| Formula | Symmetry | System | Method | Remark | Result | expt. |
|---|---|---|---|---|---|---|
| wurtzite AlAs | P63mc | +2.4% biaxial strain in the (10-10) plane | DFT (PBE) | - | calculated band gap 1.44 eV | unstrained AlAs (F-43m): band gap 2.23 eV (4 K) |
| CaPbSn$_{2}$O$_{6}$ | #123 | - | vdW-DF-C09 | doubtful | directional harmonic mean hole mass ⟨1/m$_{h}$*⟩⁻¹ 1.792 mₑ | - |
| TaZr2C3 | P-6m2 | - | DFT (PBEsol) | - | ρ 7.769 g cm⁻³; mean nearest-neighbour (NN) spacing 2.191 Å; cell length a 3.794 Å; cell parameter along the c axis 13.70 Å; avg. NN distance at the Zr site (5 neighbors) 2.236 Å | - |
| WHf$_{2}$SiO$_{8}$ | #156 | at 8 GPa | DFT (PBEsol) | - | cell length a 5.642 Å; cell parameter along the c axis 10.23 Å; ρ 4.102 g cm⁻³; mean nearest-neighbour (NN) spacing 1.742 Å | - |
| Ge$_{3}$HfTi$_{2}$O$_{9}$ | #99 | - | DFT (PBE) | - | formation energy from the elements -2.20 eV per atom | - |
| WMoN2 | P-3m1 | -1% uniaxial strain along [0001] | rSCAN | - | density of states within about 0.2 eV of the Fermi energy 0.411 states/eV per atom; average Fermi velocity 7.698 10⁵ m/s | - |
| PbSnI4 | R-3m | - | DFT (LDA) | - | bulk modulus B$_{0}$ 17 GPa | - |
| PtCuAl4 | Cmmm | at 12 GPa | LAK | - | density of states within about 0.2 eV of the Fermi energy 0.300 states/eV per atom | - |
| Pb$_{3}$Sn$_{2}$S$_{7}$ | #139 | - | PET-OMat-S (machine-learned potential) | - | lowest Γ-point phonon frequency excluding acoustic modes (imaginary reported as negative) -109.0 cm^-1 | - |
| CrNiF$_{4}$ | #65 | - | LDA+U | not the ground state | maximum atom-resolved spin moment 3.837 μB | - |
| Sn2SSe2Te | P3m1 | +2% biaxial strain in the (0001) plane | PBE+D3(BJ) | - | average volume per atom 26.1 Å3/atom | - |
| CuSbS$_{2}$ | #62 | uniaxial strain ε = +0.5% along [001] | DFT (PBEsol) | - | cell length a 6.005 Å; lattice constant b 3.758 Å; cell parameter along the c axis 14.21 Å; ρ 5.167 g cm⁻³; mean nearest-neighbour (NN) spacing 2.321 Å; shortest bond length from Cu to its first coordination sphere 2.258 Å | CuSbS2 (orthorhombic chalcostibite, Pnma): a = 6.021, b = 3.802, c = 14.501 Å (powder XRD, on the paper's own axes); unstrained CuSbS2 (chalcostibite, Pnma): density 4.95 g/cm³ (natural mineral) |